DFT results

We ran r²SCAN on Sr₂AlGeRu₂O₁₀ [P2/c] and found that its theoretical energy band gap is 0.1 eV.
We ran r²SCAN on YIn3O6 [Pcca] and found that its theoretical energy band gap is 2.2 eV.
When sodium hexafluoroantimonate(V) (NaSbF₆) [Fm3̄m] is calculated with HSE06, the theoretical energy band gap is 7.7 eV.
When SrGa₂GeSiO₈ [P2₁/c] (start: HSE06) is calculated with GW (G0W0 from HSE06), the theoretical energy band gap is 7.3 eV.
When MnInGaAlO₆ [P3m1] is calculated with HSE06, the theoretical energy band gap is 2.2 eV.
When Sc₃Rh₃SiS₂ [P6̄2m] is calculated with r²SCAN, the theoretical energy band gap is 0.0 eV.
We ran r²SCAN on LaTa2NbN6 [P-1] and found that its theoretical energy band gap is 1.7 eV.
When CaAl₂SiC₃ [Pnma] is calculated with HSE06, the theoretical energy band gap is 1.7 eV.
We ran r2SCAN+rVV10 on LaPdBi₂ [P2₁/m] and found that its theoretical energy band gap is 0.0 eV.
When ZrWO₅ [Pnma] is calculated with r2SCAN+rVV10, the theoretical energy band gap is 3.5 eV.
We ran r2SCANh on perovskite strontium hafnium sulfide [Pnma] and found that its theoretical energy band gap is 1.6 eV.
When GaTiSbO₆ [P321] is calculated with r2SCAN+rVV10, the theoretical energy band gap is 2.8 eV.
We ran r²SCAN on indium antimonate (InSbO₄) [P2/c] (without spin polarization) and found that its theoretical energy band gap is 1.9 eV.
We ran HSE06 on CdGeBi2 [I-42d] and found that its theoretical energy band gap is 0.0 eV.
When chalcopyrite magnesium silicon arsenide is calculated with G0W0 with spin-orbit coupling, the theoretical energy band gap is 2.0 eV. Measurements on MgSiAs2 (I-42d) find a band gap of 1.83 eV.
When Ba₃Re₂O₉ [C2] is calculated with HSE06, the theoretical energy band gap is 1.5 eV.
We ran r2SCAN+rVV10 on MoO₂F [P4/mbm] and found that its theoretical energy band gap is 0.0 eV.
When AgAu₄Zn₂Al [P4/mmm] is calculated with HSE06, the theoretical energy band gap is 0.0 eV.
We ran HSE06 on LaMnAsTe [Pmmn] and found that its theoretical energy band gap is 0.7 eV.
When Ba₃Sr₅Si₁₆ [Pm] (start: r²SCAN) is calculated with GW (G0W0 from r2SCAN), the theoretical energy band gap is 1.4 eV.
When Pd₂TiO₆ [P2/m] is calculated with r2SCANh, the theoretical energy band gap is 1.0 eV.
We ran r²SCAN on AlF [P3] (no spin) and found that its theoretical energy band gap is 0.0 eV.
We ran r2SCAN+rVV10 on Mn₃TeCl₁₀ [Pnn2] and found that its theoretical energy band gap is 1.6 eV.
We ran r²SCAN on Ir₃WO₈ [Immm] and found that its theoretical energy band gap is 0.0 eV.
We ran r²SCAN on Ru₂AgGe [Amm2] and found that its theoretical energy band gap is 0.0 eV.
We ran PBEsol on Zr₃CoC₃ [Pmmm] and found that its theoretical energy band gap is 0.0 eV.
We ran r²SCAN on Co₃NiAlSi₃ [R3] and found that its theoretical energy band gap is 0.0 eV.
When FeRhO₃ [P6₃/mmc] is calculated with r2SCAN+U, the theoretical energy band gap is 0.7 eV.
We ran G0W0 with spin-orbit coupling on bismuth trioxide (Bi₂O₃) [I2₁3] and found that its theoretical energy band gap is 2.6 eV. Experiment gives Bi2O3 (phase not stated) a band gap of 2.8 eV (300 K, direct).
When Au₂RuTe₃ [P3̄1m] is calculated with r2SCAN+rVV10, the theoretical energy band gap is 0.0 eV.
We ran r²SCAN on Ba2AgTaO5 [I4/mmm] and found that its theoretical energy band gap is 2.0 eV.
When WN2 [P-6m2] is calculated with r²SCAN, the theoretical energy band gap is 1.2 eV.